First-principles data

We ran PBEsol on dinickel germanide (No. 194) (ε_[112̄0] = -0.8%, uniaxial) and found that its volume is 11.4 Å³ per atom.
When calcium iridate (No. 182) ((0001)-plane biaxial strain: +1.5%) is calculated with PBEsol, the volume is 13.7 Å³ per atom. When unstrained CaIrO3 (Cmcm) is measured, the volume is 11.29 Å³/atom (2 K, diffraction).
We ran N12 on cadmium zirconate (No. 167) and found that its volume is 12.7 Å³ per atom.
When Zn₉Ni₂Au (No. 123) is calculated with r2SCAN, the volume is 13.4 Å³ per atom.
We ran LDA on HfPdNiAl (No. 186) and found that its volume is 14.9 Å³ per atom.
When PtSbS (P213) is calculated with r2SCAN, the volume is 20.3 Å³ per atom.
We ran PBEsol on Y2Mn2CSi2 (C2/m) (no spin) and found that its volume is 15.2 Å³ per atom.
We ran MACE-MPA-0 (machine-learned potential) on Ti₃Cu₅ (No. 65) and found that its volume is 14.0 Å³ per atom.